Calculated properties

Crystal & Space group & System & expt. & Theory & Average volume per atom [A^3/atom] \\
\hline
CoNi$_{4}$Al$_{5}$ & No. 156 & -2.4% biaxial strain in the (0001) plane & - & GGA-PBEsol & 12.1 \\
Cu$_{2}$Ge & No. 225 & - & - & r²SCAN & 14.8 \\
AgGaSe2 & Fdd2 & - & AgGaSe2 (I-42d): volume = 24.26 Å³/atom (diffraction) & PET-OMat-S (machine-learned potential) & 25.8 \\
CsNa2TaSe3O & Cm & - & - & HSE06 & 29.9 \\